First-principles data

Within GGA-PBE, Ti2CrTe4 [C2/m] is found to have a formation energy of -0.54 eV/atom.

PtThGe [P-62m] was studied in r²SCAN, where its volume equals 21.7 Å³/atom.

Co2Mn2Ge [R-3m] was studied in r²SCAN, where its density equals 8.15 g/cm³, its cohesive energy equals 4.12 eV/atom and its states at Fermi level equals 0.37 per eV per atom.

ZnBaOTe [P3m1] was studied in HSEsol, where its formation energy equals -1.77 eV/atom.

Within r²SCAN+rVV10, Al2NaKS4 [I-4] is found to have a formation energy of -1.43 eV/atom.

Within r²SCAN+rVV10, CsCuS [Cmcm] is found to have a calculated least direct gap of 1.98 eV.

Mn2Li2O5 [P-1] was studied in r²SCAN, where its calculated least direct gap equals 2.08 eV.

Co6Lu2Gd [P-1] was studied in r²SCAN, where its density equals 10.50 g/cm³, its energy above competing phases equals 6 meV/atom, its cohesive energy equals 4.72 eV/atom and its states at Fermi level equals 0.64 per eV per atom.

Fe2LaKO5 [P4/mmm] was studied in r²SCAN+U, where its density equals 5.13 g/cm³ and its energy above competing phases equals 28 meV/atom.

Hg6Cs2S7 [P42nm] was studied in HSEsol, where its volume equals 28.1 Å³/atom. In the lab, it shows a volume of 27.62 Å³/atom (215 K, diffraction).

Within r²SCAN+rVV10, MgCd2MnTe4 [Pmn21] is found to have a volume of 33.5 Å³/atom.

Ni3KBr7 [R3] was studied in r²SCAN+rVV10, where its density equals 4.72 g/cm³.

Within DD-r²SCANH with spin-orbit coupling, HgSb2O6 [P-31m] is found to have an excess of the least direct gap over the band gap by DD-r2SCANH of 0.80 eV.

NbRhGe [Pnma] was studied in GGA-PBE, where its calculated band gap equals 0.00 eV.

Within r²SCAN, CsYF4 [Cmcm] is found to have a density of 3.74 g/cm³, an energy above competing phases of 41 meV/atom and a cohesive energy of 5.34 eV/atom.

zinc-blende manganese monoxide (start: HSE06) was studied in DFT (HSE06), where its band gap of the HSE06 run from which G0W0 starts equals 1.91 eV.